Q: What does DFT-PBEsol give for F6MnSn in P-1 (remark: not the ground state)?
A: The minimum optical phonon frequency ω_min at the Γ point (imaginary modes negative) is 73.68 cm⁻¹.

Q: What does rVV10 give for AtBr3 in Cmc2_1?
A: The minimum optical phonon frequency ω_min at the Γ point (imaginary modes negative) is 33.15 cm⁻¹.

Q: What does hybrid DFT (HSE06) give for Nb4Ti in R-3m?
A: The minimum optical phonon frequency ω_min at the Γ point (imaginary modes negative) is 105.2 cm⁻¹.

Task: estimate the DFT-PBEsol result for La2PTe in P4/mmm.
Answer: minimum optical phonon frequency ω_min at the Γ point (imaginary modes negative) 64.68 cm⁻¹, basal-plane ρe-ph at 300 K 20.42 μΩ·cm, phonon-limited resistivity along the c axis at 300 K 24.12 μΩ·cm, total EPC strength λ 0.263 and 300 K electron mean free path 9.759 nm

Q: What does DFT-PBEsol give for CsNa2P in R3m?
A: The minimum optical phonon frequency ω_min at the Γ point (imaginary modes negative) is 47.06 cm⁻¹.

Q: What does DFT-PBEsol give for BaPtSn3 in I4mm?
A: The minimum optical phonon frequency ω_min at the Γ point (imaginary modes negative) is 62.29 cm⁻¹.

Q: What does DFT (r2SCAN) give for B4Ni in R-3m ((0001) biaxial strain, ε∥ = +2%, ε⊥ = 0)?
A: The minimum optical phonon frequency ω_min at the Γ point (imaginary modes negative) is 267.5 cm⁻¹.

Q: What does DFT (r2SCAN) give for CoTi3 in Immm?
A: The minimum optical phonon frequency ω_min at the Γ point (imaginary modes negative) is 143.7 cm⁻¹.

Task: estimate the PET-MAD-S 1.6 (machine-learned potential) result for AsCuLa in P6_3/mmc.
Answer: minimum optical phonon frequency ω_min at the Γ point (imaginary modes negative) 78.36 cm⁻¹

Q: What does DFT (r2SCAN) give for AlGa3N3Sb in Cm?
A: The minimum optical phonon frequency ω_min at the Γ point (imaginary modes negative) is 115.4 cm⁻¹.

Q: What does DFT (r2SCAN) give for Rb2ZnGeSe4 in I-42m?
A: The minimum optical phonon frequency ω_min at the Γ point (imaginary modes negative) is 52.98 cm⁻¹.

Task: estimate the DFT-PBEsol result for Cl4InNa in I-4 (remark: doubtful: two programs disagree under PBEsol).
Answer: minimum optical phonon frequency ω_min at the Γ point (imaginary modes negative) 40.41 cm⁻¹

Task: estimate the DFT-PBEsol result for AuGa in P-6m2.
Answer: minimum optical phonon frequency ω_min at the Γ point (imaginary modes negative) 115.9 cm⁻¹

Q: What does HISS give for O10Pb4Zr3 in I4/mmm?
A: The minimum optical phonon frequency ω_min at the Γ point (imaginary modes negative) is -126.2 cm⁻¹.

Task: estimate the DFT-PBEsol result for Al2Au4BiSb2Sn3 in I-42m (cell parameters taken from Au4In2Sn3BiSb2).
Answer: minimum optical phonon frequency ω_min at the Γ point (imaginary modes negative) 33.57 cm⁻¹

Task: estimate the MACE-MPA-0+D3(BJ) (machine-learned potential) result for monoclinic O4WZn (+1% uniaxial strain parallel to [010]).
Answer: minimum optical phonon frequency ω_min at the Γ point (imaginary modes negative) 99.23 cm⁻¹

Q: What does DFT (r2SCAN) give for AgCoP in F-43m?
A: The minimum optical phonon frequency ω_min at the Γ point (imaginary modes negative) is 160.4 cm⁻¹.

Task: estimate the HSE06+D3 result for SSeSi in C2/m (at p = 2 GPa).
Answer: minimum optical phonon frequency ω_min at the Γ point (imaginary modes negative) 75.10 cm⁻¹

Q: What does PET-MAD-S 1.6 (machine-learned potential) give for LuNaPo2 in R-3m?
A: The minimum optical phonon frequency ω_min at the Γ point (imaginary modes negative) is 69.36 cm⁻¹.

Q: What does hybrid DFT (HSE06) give for CsRbH2S2 in Pm (-0.75% biaxial strain in the (100) plane)?
A: The minimum optical phonon frequency ω_min at the Γ point (imaginary modes negative) is 29.57 cm⁻¹.

Task: estimate the DFT (r2SCAN) result for NiAs-type BaO.
Answer: minimum optical phonon frequency ω_min at the Γ point (imaginary modes negative) 79.42 cm⁻¹, directionally averaged lattice thermal conductivity κL at 300 K 4.721 W/m·K, lattice thermal conductivity perpendicular to the c axis at 300 K 4.441 W/m·K, lattice thermal conductivity parallel to c (300 K) 5.279 W/m·K and isotopically pure lattice thermal conductivity κ_pure at 300 K, averaged over x, y and z 4.733 W/m·K
Measurements on BaO (Fm-3m) find a thermal conductivity of 3 W/(m K) (300 K, experimental value quoted from Landolt-Börnstein) and a thermal conductivity of 3 W/(m K) (ceramic, 298 K).

Task: estimate the DFT-PBEsol result for Si2Ta2TiZr in I4mm.
Answer: minimum optical phonon frequency ω_min at the Γ point (imaginary modes negative) 133.2 cm⁻¹

Q: What does DFT (r2SCAN) give for In3Ru in P4_2/mnm (under biaxial strain of -1.2% in the (110) plane)?
A: The minimum optical phonon frequency ω_min at the Γ point (imaginary modes negative) is 49.87 cm⁻¹, the directionally averaged lattice thermal conductivity κL at 300 K is 4.093 W/m·K, the lattice thermal conductivity perpendicular to the c axis at 300 K is 4.329 W/m·K, the lattice thermal conductivity parallel to c (300 K) is 3.621 W/m·K and the isotopically pure lattice thermal conductivity κ_pure at 300 K, averaged over x, y and z is 4.109 W/m·K.
Measurements on unstrained In3Ru (P42/mnm) find a thermal conductivity of 2 W/(m K) (polycrystal, 290 K, steady state).

Q: What does PET-OMat-S (machine-learned potential) give for BiSbSc2 in P6_3/mmc (at p = 4 GPa)?
A: The minimum optical phonon frequency ω_min at the Γ point (imaginary modes negative) is 58.28 cm⁻¹.

Task: estimate the HSE06+D3(BJ) result for beta-O5V2 (under biaxial strain of +1.2% in the (001) plane).
Answer: minimum optical phonon frequency ω_min at the Γ point (imaginary modes negative) 92.51 cm⁻¹

Task: estimate the PET-MAD-S 1.6 (machine-learned potential) result for Sr2SnSiGe in Pm.
Answer: minimum optical phonon frequency ω_min at the Γ point (imaginary modes negative) 51.42 cm⁻¹

Q: What does r²SCAN+D3(BJ) give for PtS3Se3Sn2 in P3m1?
A: The minimum optical phonon frequency ω_min at the Γ point (imaginary modes negative) is 20.45 cm⁻¹.

Task: estimate the PET-MAD-S 1.6 (machine-learned potential) result for La4Pd2Zn2BC in I4/mmm (+1.2% uniaxial strain along [100]).
Answer: minimum optical phonon frequency ω_min at the Γ point (imaginary modes negative) 26.59 cm⁻¹

Task: estimate the DFT (r2SCAN) result for Al4S2Se3 in C2/m (cell parameters taken from In4Se3S2).
Answer: minimum optical phonon frequency ω_min at the Γ point (imaginary modes negative) -74.41 cm⁻¹

Q: What does hybrid DFT (HSE06) give for MgPb5 in P-62m?
A: The minimum optical phonon frequency ω_min at the Γ point (imaginary modes negative) is 15.51 cm⁻¹.

Task: estimate the DFT-PBEsol result for AlH5K2 in P4/mmm.
Answer: minimum optical phonon frequency ω_min at the Γ point (imaginary modes negative) 101.5 cm⁻¹, mean high-frequency relative permittivity 3.062, isotropically averaged refractive index n(λ → ∞) 1.750 and birefringence Δn (ne − no) 0.120

Q: What does DFT-PBEsol give for SbSeY2 in R-3m?
A: The minimum optical phonon frequency ω_min at the Γ point (imaginary modes negative) is 125.4 cm⁻¹.